Within MEAM (force field), Co3Pt (No. 139) (remark: without LO-TO splitting) is found to have a highest phonon wavenumber at q = 0 (without LO–TO splitting) of 236 cm^-1.
Within PET-OMat-S (machine-learned potential), CuCoSnS4 (No. 74) (remark: without LO-TO splitting) is found to have a highest phonon wavenumber at q = 0 (without LO–TO splitting) of 377 cm^-1.
Within DFT (PBEsol), Cd5CrNi2O8 (No. 123) (remark: without LO-TO splitting) is found to have a highest phonon wavenumber at q = 0 (without LO–TO splitting) of 514 cm^-1.
Within EAM (force field), Pd3AgCu2Au2 (No. 160) (remark: without LO-TO splitting) is found to have a highest phonon wavenumber at q = 0 (without LO–TO splitting) of 183 cm^-1.
Within DFT (PBEsol), WAs (No. 109) (remark: without LO-TO splitting) is found to have a highest phonon wavenumber at q = 0 (without LO–TO splitting) of 280 cm^-1.
Ti5Ru4Al (P4/mmm) was studied in hybrid DFT (HSE06) (remark: without LO-TO splitting), where its highest phonon wavenumber at q = 0 (without LO–TO splitting) equals 387 cm^-1.
TlYbO2 (R-3m) was studied in MACE-MPA-0 (machine-learned potential) (remark: doubtful: it relaxed to a cell whose proportions differ from the given one's by over 8%; without LO-TO splitting), where its highest phonon wavenumber at q = 0 (without LO–TO splitting) equals 356 cm^-1.
Within DFT-LDA, AuCd4 (I4/m) (remark: without LO-TO splitting) is found to have a highest phonon wavenumber at q = 0 (without LO–TO splitting) of 149 cm^-1.
Within PET-OMat-S (machine-learned potential), Cd4SnS2Se3 (R-3m) (remark: without LO-TO splitting) is found to have a highest phonon wavenumber at q = 0 (without LO–TO splitting) of 208 cm^-1.
antiperovskite La3InN (Pm-3m) was studied in DFT (r2SCAN) (remark: without LO-TO splitting), where its highest phonon wavenumber at q = 0 (without LO–TO splitting) equals 294 cm^-1.
Within PET-OMat-S (machine-learned potential), Co5RuAl6 (No. 65) (remark: without LO-TO splitting) is found to have a highest phonon wavenumber at q = 0 (without LO–TO splitting) of 411 cm^-1.
MgZr3Ir2NiZn2 (No. 38) was studied in DFT (PBEsol) (remark: without LO-TO splitting), where its highest phonon wavenumber at q = 0 (without LO–TO splitting) equals 305 cm^-1.
B5P2BiSb2 (R3m) was studied in PET-OMat-S (machine-learned potential) (remark: without LO-TO splitting), where its highest phonon wavenumber at q = 0 (without LO–TO splitting) equals 759 cm^-1.
YCd4 (No. 51) was studied in DFT (PBEsol) (remark: without LO-TO splitting), where its highest phonon wavenumber at q = 0 (without LO–TO splitting) equals 172 cm^-1.
Within PET-MAD-S 1.6+D3(BJ) (machine-learned potential), ZrSnPtS6 (No. 156) (remark: without LO-TO splitting) is found to have a highest phonon wavenumber at q = 0 (without LO–TO splitting) of 370 cm^-1.
Within DFT (r2SCAN), antiperovskite Ba3SnO (Pm-3m) (+3% uniaxial strain along [001]) (remark: without LO-TO splitting) is found to have a highest phonon wavenumber at q = 0 (without LO–TO splitting) of 177 cm^-1.
Within hybrid DFT (HSE06), Hf4Mo (No. 166) (remark: without LO-TO splitting) is found to have a highest phonon wavenumber at q = 0 (without LO–TO splitting) of 205 cm^-1.
Within MACE-MPA-0 (machine-learned potential), BaAl4S7 (No. 15) (remark: without LO-TO splitting) is found to have a highest phonon wavenumber at q = 0 (without LO–TO splitting) of 484 cm^-1.
Within PET-MAD-S 1.6 (machine-learned potential), SrRhIrGe2 (No. 119) (remark: without LO-TO splitting) is found to have a highest phonon wavenumber at q = 0 (without LO–TO splitting) of 255 cm^-1.
Within DFT (PBEsol), rhombohedral KNbO3 (biaxially strained by -1% in the (10-10) plane) (remark: without LO-TO splitting) is found to have a highest phonon wavenumber at q = 0 (without LO–TO splitting) of 583 cm^-1. When unstrained KNbO3 (R3m) is measured, the highest zone-centre phonon is 600 cm⁻¹ (A1(TO) frequency).
Within PET-OMat-S (machine-learned potential), Hf2TiMoN2 (No. 38) (remark: without LO-TO splitting) is found to have a highest phonon wavenumber at q = 0 (without LO–TO splitting) of 601 cm^-1.
Within DFT (r2SCAN), CaLaYCu6 (No. 191) (remark: without LO-TO splitting) is found to have a highest phonon wavenumber at q = 0 (without LO–TO splitting) of 226 cm^-1.
Co3Sb (No. 221) was studied in PET-OMat-S (machine-learned potential) (remark: without LO-TO splitting), where its highest phonon wavenumber at q = 0 (without LO–TO splitting) equals 256 cm^-1.
Within DFT (PBEsol), Cs2Au2HfSe4 (C222) (remark: without LO-TO splitting) is found to have a highest phonon wavenumber at q = 0 (without LO–TO splitting) of 235 cm^-1.
Within optB88-vdW, PdTe (No. 225) (biaxially strained by +1% in the (001) plane) (remark: without LO-TO splitting) is found to have a highest phonon wavenumber at q = 0 (without LO–TO splitting) of 139 cm^-1.
Within WC, Cs2AgAuTe2 (P-6m2) (remark: without LO-TO splitting) is found to have a highest phonon wavenumber at q = 0 (without LO–TO splitting) of 143 cm^-1.
Mn3FePt2 (No. 123) was studied in MACE-MPA-0 (machine-learned potential) (remark: without LO-TO splitting), where its highest phonon wavenumber at q = 0 (without LO–TO splitting) equals 232 cm^-1.
Within DFT (PBEsol), Zr7W6O30 (No. 143) (remark: without LO-TO splitting) is found to have a highest phonon wavenumber at q = 0 (without LO–TO splitting) of 972 cm^-1.
WNi3 (Pm-3n) was studied in EAM (force field) (remark: without LO-TO splitting), where its highest phonon wavenumber at q = 0 (without LO–TO splitting) equals 359 cm^-1.
Co4MgIn3 (No. 123) was studied in PET-OMat-S (machine-learned potential) (remark: without LO-TO splitting), where its highest phonon wavenumber at q = 0 (without LO–TO splitting) equals 314 cm^-1.
TaPt3 (I4/mmm) was studied in DFT (r2SCAN) (remark: without LO-TO splitting), where its highest phonon wavenumber at q = 0 (without LO–TO splitting) equals 180 cm^-1.
Within PET-OMat-S (machine-learned potential), NaLaCu2I6 (R-3) (remark: without LO-TO splitting) is found to have a highest phonon wavenumber at q = 0 (without LO–TO splitting) of 169 cm^-1.